First-principles data

Formula & Symmetry & System & experimental value & Theory & Remark & Highest Γ-point phonon frequency [cm^-1] \\
\hline
Ca₂NiO₃F & P4/nmm, No. 129 & - & - & DFT (PBEsol) & without LO-TO splitting & 663 \\
Cd2GeSe4 & I-42m & - & - & DFT (PBEsol) & without LO-TO splitting & 280 \\
TiNi3 & Pmmn & - & - & MEAM (force field) & without LO-TO splitting & 313 \\
LiNbRhGa & F4̄3m, No. 216 & - & - & DFT (PBEsol) & without LO-TO splitting & 437 \\
TaCu₅ & P4/mmm, No. 123 & - & - & ADP (force field) & without LO-TO splitting & 286 \\
Sc₃Ag₃VTe₈ & R3̄m, No. 166 & - & - & PET-OMat-S (machine-learned potential) & without LO-TO splitting & 211 \\
Sn₃Hg₃Se₅Te & P3m1, No. 156 & - & - & MACE-MPA-0 (machine-learned potential) & without LO-TO splitting & 138 \\
PdIn2 & Fm-3m & - & - & hybrid DFT (HSE06) & without LO-TO splitting & 149 \\
Ti₂Al₃Ir₃ & R3̄m, No. 166 & - & - & DFT (PBEsol) & without LO-TO splitting & 380 \\
TlSiP & R3m & - & - & PET-OMat-S (machine-learned potential) & without LO-TO splitting & 442 \\
LaCsSeTe & R3m, No. 160 & - & - & DFT (PBEsol) & without LO-TO splitting & 151 \\
C₇H₁₀O₅ & P1, No. 1 & pressurized to 2 GPa & - & MACE-MPA-0+D3(BJ) (machine-learned potential) & doubtful: it relaxed to a cell whose proportions differ from the given one's by over 8%; without LO-TO splitting & 3205 \\
SrTa₇O₉ & P4/mmm, No. 123 & - & - & MACE-MPA-0 (machine-learned potential) & without LO-TO splitting & 510 \\
MgZrCoRh & P4̄2m, No. 111 & - & - & DFT (PBEsol) & without LO-TO splitting & 341 \\
Ga₂AlPTe₃ & Cm, No. 8 & - & - & DFT (PBEsol) & without LO-TO splitting & 383 \\
Nb6MnIn & Pm-3 & - & - & hybrid DFT (HSE06) & without LO-TO splitting & 285 \\
Sc₆YGaN₈ & C2, No. 5 & - & - & PET-OMAD-S (machine-learned potential) & without LO-TO splitting & 671 \\
Co7Au & Fm-3m & - & - & EAM (force field) & without LO-TO splitting & 282 \\
Co₅Ir₂ & C2/m, No. 12 & - & - & PET-OMat-S (machine-learned potential) & without LO-TO splitting & 238 \\
Al₃Sb₂Se & Immm, No. 71 & - & - & PET-OMAD-S (machine-learned potential) & without LO-TO splitting & 241 \\
Zr2AuIn3 & R-3m & - & - & PET-OMat-S (machine-learned potential) & without LO-TO splitting & 253 \\
Mg2CdZnO4 & P3m1 & +2.4% biaxial strain in the (0001) plane & - & DFT (PBEsol) & without LO-TO splitting & 585 \\
Ir₂Rh₃Ag & P3m1, No. 156 & - & - & PET-OMat-S (machine-learned potential) & without LO-TO splitting & 222 \\
CClN & I4mm, No. 107 & pressurized to 4 GPa & CClN (Pmmn) at ambient pressure: highest zone-centre phonon = 2210 cm⁻¹ (polycrystal, 78 K, Raman) & optB88-vdW & without LO-TO splitting & 2190 \\
Nb2Ru5Al & Pmmm & - & - & PET-OMat-S (machine-learned potential) & without LO-TO splitting & 299 \\
Ru2RhNiAl4 & P4mm & - & - & hybrid DFT (HSE06) & without LO-TO splitting & 409 \\
CuAlTe₂ & P4₂/m, No. 84 & - & - & DFT (PBEsol) & without LO-TO splitting & 355 \\
Nb₂CSb MAX phase & - & - & - & PET-OMat-S (machine-learned potential) & without LO-TO splitting & 587 \\
W2AuAl & I4/mmm & - & - & MACE-MPA-0 (machine-learned potential) & without LO-TO splitting & 217 \\
Au3TaS3Te & R3m & - & - & DFT (r2SCAN) & without LO-TO splitting & 387 \\
Ca₂BiNbO₆ & C2/m, No. 12 & - & - & DFT (PBEsol) & without LO-TO splitting & 728 \\
TaMo₂S₅Te & P3m1, No. 156 & - & - & rev-vdW-DF2 & without LO-TO splitting & 439 \\